First-principles data

## Fe$_3$Cr$_3$O$_8$ (iron chromium oxide) (Pmma, No. 51)
r2SCAN+U results
magnetic moment: 0.4 μ_B/atom

## TiFeCoSi (titanium iron cobalt silicide) (P4/nmm, No. 129)
r2SCAN results
magnetic moment: 0.2 μ_B/atom
lab value: TiFeCoSi (F-43m): saturation moment per atom = 0.3108 μB (magnetometry)

## TiNbNi$_6$ intermetallic (P6$_3$/mmc, No. 194)
r2SCAN results
magnetic moment: 0.0 μ_B/atom

## Cs$_2$HfF$_6$ (cesium hafnium fluoride) (C2/c, No. 15)
r2SCAN results
magnetic moment: 0.0 μ_B/atom

## Li4P4O8N4H4·4H2O (P-1)
r2SCAN results
magnetic moment: 0.0 μ_B/atom

## Cu$_2$Hg(CN)$_4$ (P1, No. 1)
r2SCAN+rVV10 results
magnetic moment: 0.0 μ_B/atom

## ZnMn$_2$F$_6$ (zinc manganese fluoride) (Immm, No. 71)
r2SCAN+rVV10 results
magnetic moment: 0.0 μ_B/atom

## CsLi2Bi (Pmmn)
HSEsol results
magnetic moment: 0.0 μ_B/atom

## KAlCr$_2$O$_8$ (potassium aluminum chromium oxide) (R$\bar{3}$, No. 148)
r2SCAN results
magnetic moment: 0.0 μ_B/atom

## Eu$_2$RhSi (europium rhodium silicide) (Amm2, No. 38)
PBE results
magnetic moment: 3.5 μ_B/atom

## LiMgN (lithium magnesium nitride) (P4/nmm, No. 129)
r2SCAN+rVV10 results
magnetic moment: 0.0 μ_B/atom

## Sr(OH)$_2$·2H$_2$O (Aea2, No. 41)
r2SCAN+rVV10 results
magnetic moment: 0.0 μ_B/atom

## IrO(OH) (Pmn21)
r2SCAN+U results
magnetic moment: 0.0 μ_B/atom

## In$_2$SiTe$_5$ (Imm2, No. 44)
r2SCAN results
magnetic moment: 0.0 μ_B/atom

## HfCo$_6$Be$_6$ intermetallic (Immm, No. 71)
r2SCAN results
magnetic moment: 0.0 μ_B/atom

## NiAl$_3$O$_6$ (nickel aluminum oxide) (P1, No. 1)
r2SCAN+U results
remark: the magnetic order is undecided
magnetic moment: 0.1 μ_B/atom

## Ca$_2$Zn$_3$Ge (calcium zinc germanide) (P6/mmm, No. 191)
r2SCAN results
magnetic moment: 0.0 μ_B/atom

## ZrTa$_6$Se$_2$S (P4/nmm, No. 129)
PBE results
magnetic moment: 0.0 μ_B/atom

## GdMnCl (gadolinium manganese chloride) (P6$_3$/mmc, No. 194)
PBE results
magnetic moment: 2.3 μ_B/atom

## Ba2YTaO6 (Fm-3m)
HSE06 results
magnetic moment: 0.0 μ_B/atom

## CsLiCl$_2$ (cesium lithium chloride) (P3$_2$21, No. 154)
r2SCAN+rVV10 results
magnetic moment: 0.0 μ_B/atom

## Li$_2$AsF$_5$ (P4$_2$, No. 77)
PBE results
magnetic moment: 0.0 μ_B/atom

## ZrS$_2$I$_2$ (C2/m, No. 12)
rev-vdW-DF2 results
magnetic moment: 0.0 μ_B/atom

## LiBeBO$_3$ (P1, No. 1)
r2SCAN results
magnetic moment: 0.0 μ_B/atom

## AcRu$_2$Ge$_2$ (actinium ruthenium germanide) (I4/mmm, No. 139)
r2SCAN results
magnetic moment: 0.0 μ_B/atom

## CdI (cadmium iodide) (P$\bar{3}$m1, No. 164)
r2SCAN+rVV10 results
magnetic moment: 0.0 μ_B/atom

## Ca2Y2Fe3O9 (P1)
r2SCAN results
magnetic moment: 0.0 μ_B/atom

## AcBO$_3$ (Pnma, No. 62)
r2SCAN results
magnetic moment: 0.0 μ_B/atom

## Lu2MnS4 (Fd-3m)
PBE results
magnetic moment: 0.0 μ_B/atom

## Ba$_3$MoO$_6$ (barium molybdenum oxide) (P$\bar{1}$, No. 2)
r2SCAN results
magnetic moment: 0.0 μ_B/atom

## Mg$_2$MnO$_3$ (magnesium manganese oxide) (C2/m, No. 12)
r2SCAN+U results
magnetic moment: 0.0 μ_B/atom

## Sr$_2$Mn$_2$SbAs$_3$ (Imm2, No. 44)
r2SCAN+rVV10 results
magnetic moment: 0.0 μ_B/atom